First-principles data

We ran r2SCAN+rVV10 on TiZrSr2O6 (space group #123) and found that its C33 is 350.9 GPa and its C44 is 96.92 GPa.

We ran PBEsol on Pb2HfSnO6 (space group P4/mmm) and found that its C33 is 329.2 GPa and its C44 is 75.81 GPa.

When HfSSe (space group #156) is calculated with PBE+D3(BJ), the C33 is 43.98 GPa and the C44 is 12.74 GPa.

When ordered Al0.5In0.5N (space group #129) is calculated with PBE, the C33 is 253.9 GPa, the C44 is 95.11 GPa, the isotropic Poisson ratio (VRH) is 0.271, the speed of sound (longitudinal, polycrystalline) is 6.901 km/s, the v_t (polycrystal) is 3.870 km/s and the Debye characteristic temperature from elastic data is 576.9 K.

When InTlSe2 (space group #140) is calculated with PBE, the C33 is 68.65 GPa, the C44 is 8.20 GPa, the isotropic Poisson ratio (VRH) is 0.296, the speed of sound (longitudinal, polycrystalline) is 2.373 km/s, the v_t (polycrystal) is 1.277 km/s and the Debye characteristic temperature from elastic data is 136.5 K. Measurements on InTlSe2 (I4/mcm) find a C33 of 83.54 GPa (single crystal, ultrasonic pulse-echo overlap) and a C44 of 11.88 GPa (single crystal, ultrasonic pulse-echo overlap).

When ordered Ge0.75Sn0.25 (space group #115) is calculated with PBE, the C33 is 86.19 GPa, the C44 is 41.68 GPa, the isotropic Poisson ratio (VRH) is 0.231, the estimated Vickers hardness (empirical correlation) is 5.129 GPa, the speed of sound (longitudinal, polycrystalline) is 4.324 km/s and the v_t (polycrystal) is 2.556 km/s.

When In4TeSe2S (space group #156) is calculated with PBE+D3(BJ), the C33 is 34.70 GPa and the C44 is 7.16 GPa.

When Cu2InGaO4 (space group P-3m1) is calculated with PBE, the C33 is 368.3 GPa, the C44 is 23.12 GPa, the isotropic Poisson ratio (VRH) is 0.355, the speed of sound (longitudinal, polycrystalline) is 5.535 km/s, the v_t (polycrystal) is 2.621 km/s and the Debye characteristic temperature from elastic data is 374.8 K.

When TiMoS4 (space group P-6m2) is calculated with GFN1-xTB (tight binding) (remark: doubtful: it relaxed to a cell whose proportions differ from the given one's by over 8%), the C33 is 80.89 GPa and the C44 is 3.67 GPa.

We ran rVV10 on 2H-NbS2 and found that its C33 is 52.16 GPa, its C44 is 4.54 GPa and its isotropic Poisson ratio (VRH) is 0.325.

When InBaBO3F2 (space group #190) is calculated with PBEsol, the C33 is 87.89 GPa and the C44 is 31.81 GPa.

We ran PBE on CdZnS2 (space group I-42d) and found that its C33 is 77.33 GPa, its C44 is 34.11 GPa, its isotropic Poisson ratio (VRH) is 0.326, its speed of sound (longitudinal, polycrystalline) is 4.612 km/s, its v_t (polycrystal) is 2.343 km/s and its Debye characteristic temperature from elastic data is 275.2 K.

We ran PBE on wurtzite BP (space group P63mc) and found that its C33 is 450.2 GPa, its C44 is 134.5 GPa, its isotropic Poisson ratio (VRH) is 0.123, its estimated Vickers hardness (empirical correlation) is 24.59 GPa, its speed of sound (longitudinal, polycrystalline) is 11.33 km/s and its v_t (polycrystal) is 7.428 km/s. When BP (F-43m) is measured, the Poisson's ratio is 0.19. When BP (sphalerite, F-43m) is measured, the Knoop hardness is 3200 kgf/mm², or 31.38 GPa.

We ran PBE+D3(BJ) on SnHfSe4 (space group #164) and found that its C33 is 38.90 GPa, its C44 is 10.32 GPa and its isotropic Poisson ratio (VRH) is 0.239.

When beta1-ThK2F6 is calculated with PBEsol, the C33 is 130.7 GPa, the C44 is 15.03 GPa, the isotropic Poisson ratio (VRH) is 0.312, the speed of sound (longitudinal, polycrystalline) is 3.842 km/s, the v_t (polycrystal) is 2.010 km/s and the Debye characteristic temperature from elastic data is 267.3 K.

We ran r2SCAN on Os2ThGe2 (space group #139) and found that its C33 is 277.6 GPa, its C44 is 82.75 GPa, its isotropic Poisson ratio (VRH) is 0.297, its speed of sound (longitudinal, polycrystalline) is 4.598 km/s, its v_t (polycrystal) is 2.471 km/s and its Debye characteristic temperature from elastic data is 311.2 K.

We ran PBE on wurtzite MgTe and found that its C33 is 57.24 GPa, its C44 is 11.21 GPa, its isotropic Poisson ratio (VRH) is 0.341, its speed of sound (longitudinal, polycrystalline) is 3.736 km/s, its v_t (polycrystal) is 1.835 km/s and its Debye characteristic temperature from elastic data is 187.6 K.

We ran LDA on AlScP2 (space group #156) and found that its C33 is 107.2 GPa, its C44 is 9.06 GPa, its isotropic Poisson ratio (VRH) is 0.402, its speed of sound (longitudinal, polycrystalline) is 6.271 km/s, its v_t (polycrystal) is 2.543 km/s and its Debye characteristic temperature from elastic data is 304.2 K.

We ran rev-vdW-DF2 on PbSnBr4 (space group R-3m) and found that its C33 is 18.19 GPa, its C44 is 7.18 GPa and its isotropic Poisson ratio (VRH) is 0.305.

We ran PBE on PbZrSr2O6 (space group #123) and found that its C33 is 259.4 GPa, its C44 is 59.87 GPa, its isotropic Poisson ratio (VRH) is 0.270, its speed of sound (longitudinal, polycrystalline) is 6.026 km/s, its v_t (polycrystal) is 3.381 km/s and its Debye characteristic temperature from elastic data is 453.5 K.

When α-cristobalite GeO2 (space group #92) is calculated with r2SCAN+SOC, the C33 is 43.15 GPa and the C44 is 46.66 GPa.

When AlScO3 (space group #155) is calculated with r2SCAN, the C33 is 339.4 GPa, the C44 is 108.0 GPa, the isotropic Poisson ratio (VRH) is 0.281, the speed of sound (longitudinal, polycrystalline) is 9.645 km/s, the v_t (polycrystal) is 5.323 km/s and the Debye characteristic temperature from elastic data is 818.0 K. In experiments on AlScO3 (perovskite, Pnma), the longitudinal speed of sound is 10.08 km/s (isotropic aggregate) and the transverse speed of sound is 5.72 km/s (isotropic aggregate).

We ran PBE on Pb3Sn2Ge5 (space group #119) and found that its C33 is 58.30 GPa, its C44 is 27.02 GPa, its isotropic Poisson ratio (VRH) is 0.268, its speed of sound (longitudinal, polycrystalline) is 3.270 km/s, its v_t (polycrystal) is 1.840 km/s and its Debye characteristic temperature from elastic data is 191.3 K.

When Cd3SeTe2 (space group #119) is calculated with LDA, the C33 is 61.49 GPa, the C44 is 19.75 GPa, the isotropic Poisson ratio (VRH) is 0.373, the speed of sound (longitudinal, polycrystalline) is 3.450 km/s, the v_t (polycrystal) is 1.553 km/s and the Debye characteristic temperature from elastic data is 165.7 K.